Calculated properties

Sc3CaGe4Te4 in #99 was studied in r2SCAN, intrinsic part, bands filled at 300 K, where its spin-Hall conductivity (SHC) at the r²SCAN level equals -75 ħ/e S/cm and its r2SCAN spin Hall conductivity with spin polarization parallel to the spin current equals 433 ħ/e S/cm.
Within r2SCAN, AlBe9Co2 in #115 is found to have a V/N of 8.4 Å^3/atom.
Within r2SCAN+D4, for the best-conducting or the mean polarisation, NiAs-type TiSe (remark: above a zero of ε1 at 0.51 eV that is too damped to count) is found to have a lowest plasmon resonance energy (max-conductivity or avg. polarization) of 20.19 eV.
CaGe2O5 in P-1 was studied in r2SCAN+rVV10, where its V/N equals 11.2 Å^3/atom. Experimentally, CaGe2O5 (P-1) has a volume of 11.35 Å³/atom (diffraction).
the (01-13) La2K3O4 surface in #164 was studied in r2SCAN, where its E_vac − EF equals 1.68 eV.
the (311) NaCl-type SnP surface was studied in PBEsol, where its E_vac − EF equals 4.64 eV.
NiTi(BO3)2 in R-3 was studied in r2SCAN+U, where its formation energy from the elements equals -2.58 eV per atom.
Within r2SCAN, the (31-1) GaCsSBr2 surface in #12 is found to have a surface energy of 0.08 J/m^2.